DFT results

At the revPBE+D3 level, hcp cobalt metal shows an elastic constant C33 of 463 GPa, an elastic constant C44 of 112 GPa and an elastic constant C66 of 110 GPa. As measured, it has a C33 of 358.1 GPa (hcp), a C44 of 75.5 GPa (hexagonal, single crystal, adiabatic) and a C66 of 71 GPa (hcp, 298 K).

At the B3LYP level, fcc strontium shows an elastic constant C33 of 12.9 GPa, an elastic constant C44 of 4.4 GPa and an elastic constant C66 of 4.4 GPa. In the lab, Sr (Fm-3m) shows a C44 of 9.9 GPa (from measured phonon spectra).

At the MS2 level, NaCl-type calcium monotelluride shows an elastic constant C33 of 90.3 GPa, an elastic constant C44 of 19.6 GPa and an elastic constant C66 of 19.6 GPa.

At the r2SCAN0 level, NaCl-type barium monosulfide shows an elastic constant C33 of 102 GPa, an elastic constant C44 of 19.8 GPa and an elastic constant C66 of 19.8 GPa.